DFT results

AuSrO₂ [Cmmm] / r²SCAN / volume per atom: 15.6 Å³/atom
RuMn₄Nb₅ [P4/mmm], (001)-plane biaxial strain: +3% / GGA-PBEsol / volume per atom: 14.7 Å³/atom
CoIr₂Zr [P4/mmm], (100)-plane biaxial strain: -1.2% / GGA-PBEsol / volume per atom: 14.2 Å³/atom
AlGa₄InP₆ [Pmm2], [001] axis strained uniaxially by +1% / r²SCAN / volume per atom: 21.2 Å³/atom
C₈H₁₂P₄ [P-1], external pressure of 1.5 GPa / PET-OMAD-S+D3(BJ) (machine-learned potential) / volume per atom: 9.9 Å³/atom
NbMgO₃ [Cmcm] / SevenNet-0 (machine-learned potential) / volume per atom: 15.9 Å³/atom
Au₃Pt₄Cr [I4/mmm] / r²SCAN / volume per atom: 15.9 Å³/atom
Cd₄Fe₅Mn [P4/mmm] / GGA-PBEsol / volume per atom: 14.3 Å³/atom
Pt2Ag [I4/mmm] / EAM (force field) / volume per atom: 15.4 Å³/atom
Lu2NBi [P4/nmm] / SOGGA11 / volume per atom: 22.4 Å³/atom
stibnite antimony sulfide [Pnma] / HSE06+D3 / volume per atom: 24.6 Å³/atom [experiment: volume 24.25 Å³/atom (diffraction)]
Ni₃CoMn₂ [Cmmm] / GGA-PBEsol / volume per atom: 10.8 Å³/atom